DFT results

| formula | symmetry | lab value | functional | shear modulus [GPa] | Young's modulus [GPa] |
|---|---|---|---|---|---|
| Y6N5 | C2/m, monoclinic | - | r2SCAN | 102 | 247 |
| CoMn3Mo2N6 | R3m | - | r2SCAN | 123 | 317 |
| CsSc2PaS4 | P63/mmc | - | r2SCAN | 44 | 111 |
| Sc2Si2O7 | P43212 | Sc2Si2O7 (beta (type C), C2/m): Young's modulus = 229 GPa (ceramic, 300 K, nanoindentation) | r2SCAN | 92 | 236 |
| Ti5N6 | Cmme, orthorhombic | - | r2SCAN | 162 | 397 |
| Zr2PbB2 | P-6m2 | - | PBEsol | 106 | 258 |
| MnMoN2 | Pbcm | - | r2SCAN | 126 | 325 |
| CsIr2Al9 | P4/mbm, tetragonal | - | r2SCAN | 19 | 51 |
| Ni11Ir24Sb | Pmmm, orthorhombic | - | r2SCAN | 150 | 388 |
| Cu2HgZn3Al2Te8 | C2, monoclinic | - | r2SCAN | 24 | 62 |
| potassium triniobate (KNb3O8) | Cmcm, orthorhombic | - | r2SCAN | 25.7 | 68.4 |
| Hf5Ir2Cu3AlSn4 | Cmc21, orthorhombic | - | r2SCAN | 67 | 171 |
| CsVTeO5 | P21/c, monoclinic | - | r²SCAN+rVV10 | 9 | 23 |
| Co10Ge3Si7 | P21, monoclinic | - | r2SCAN | 116 | 296 |
| Fe8SnSe18 | P21/c | - | r²SCAN+rVV10 | 85 | 204 |
| IrPb | P63/mmc, hexagonal | - | PBEsol | 50 | 136 |
| Tl2TeO6 | P321, trigonal | - | r2SCAN | 42 | 113 |
| Hf10Ga3PbSnC6 | P3m1 | - | PBEsol | 100 | 242 |
| Zr2Ni3Si | P63/mmc, hexagonal | - | r2SCAN | 91 | 233 |
| BiTeO4 | Cc | - | r2SCAN | 40 | 103 |
| Y2Pd | I4/mmm | - | r2SCAN | 31 | 81 |
| Ti4Fe7Si | P-3m1, trigonal | - | r2SCAN | 96 | 234 |
| MoGa6Al7Sb6As7N | R3, rhombohedral | - | r²SCAN+rVV10 | 34 | 89 |
| Li2BiCu4O8 | P2/c, monoclinic | - | r2SCAN | 20 | 55 |
| YAg4SnSb2Te8 | C2/m, monoclinic | - | r2SCAN | 20 | 54 |
| Ti2VSi2 | P4/mbm | - | r2SCAN | 117 | 279 |
| GdGe15Te31I | P1, triclinic | - | r²SCAN+rVV10 | 11 | 27 |
| Hf2O3Se | P4/nmm | - | r²SCAN+rVV10 | 91 | 230 |
| KLi3Mg4V4Si16O48 | P-1 | - | r2SCAN | 24 | 61 |
| Cs3KSn4P4 | P63mc | - | r2SCAN | 18 | 46 |
| Ag5Sb | Pmmn, orthorhombic | - | r2SCAN | 22 | 60 |
| KNi2Al2SbSi2O12 | C2, monoclinic | - | r²SCAN+U | 34 | 87 |